First-principles data

1. CrPt3Se8 (C2/m): rev-vdW-DF2 volume 21 Å³ per atom
2. Sc4CuO7 (C2/m): PBEsol volume 11 Å³ per atom
3. NiRhPdGa (F-43m): PBEsol volume 13 Å³ per atom
4. Hg3STe2 (C2), C2 chemical order, 48% hetero-pairs: MACE-MPA-0 (machine-learned potential) volume 32 Å³ per atom
5. C2Cl16Si6 (P-1), at 1.5 gigapascals: r2SCAN+D3(BJ)-ATM volume 22 Å³ per atom
6. TaNb3C2N2 (P3m1): r2SCAN volume 11 Å³ per atom
7. NbSiC2 (P3m1): r2SCAN volume 12 Å³ per atom
8. Ba2HgMoO6 (I4/m): r2SCAN volume 15 Å³ per atom
9. tetragonal SrTiO3, -0.75% equibiaxial strain in (110): SevenNet-l3i5+D3(BJ) (machine-learned potential) volume 12 Å³ per atom [experimental value: unstrained SrTiO3 (I4/mcm): volume 11.84 Å³/atom (diffraction)]
10. C3Si7 (Cm), +0.8% equibiaxial strain in (001): MEAM (force field) volume 14 Å³ per atom
11. Cr2Mn (C2/m), -3% biaxial strain in the (010) plane: MEAM (force field) volume 12 Å³ per atom
12. Ti3Cu2In3 (P-62m): SevenNet-l3i5 (machine-learned potential) volume 18 Å³ per atom